Simulation summary

Within PBE, Sr2Zr2P3Cl3 (Amm2, orthorhombic) (at 1 GPa) (remark: doubtful) is found to have a DOS within ~0.2 eV of EF of 0.101 states/eV per atom.

Within SevenNet-l3i5 (machine-learned potential), Ir5Co3Al8 (Pmmm, orthorhombic) is found to have a Voigt–Reuss–Hill shear modulus of 78.90 GPa, an isotropic Young's modulus in the Voigt–Reuss–Hill (VRH) scheme of 210.9 GPa, a νH of 0.336, a polycrystalline P-wave velocity of 5.416 km/s, a polycrystalline transverse sound velocity of 2.689 km/s and a Debye temperature (elastic) of 383.3 K.

Within LDA, AlGaP2 (P-4m2) (on the lattice of AlGaAs2) is found to have a mean nearest-neighbour distance of 2.432 Å and an average distance from the P site to its 4 nearest neighbors of 2.432 Å.

When unstrained HfRu (Pm-3m) is measured, the volume is 16.77 Å³/atom (diffraction). B2 HfRu (-3% biaxial strain in the (110) plane) was studied in PW91, where its volume per atom equals 16.5 Å3/atom.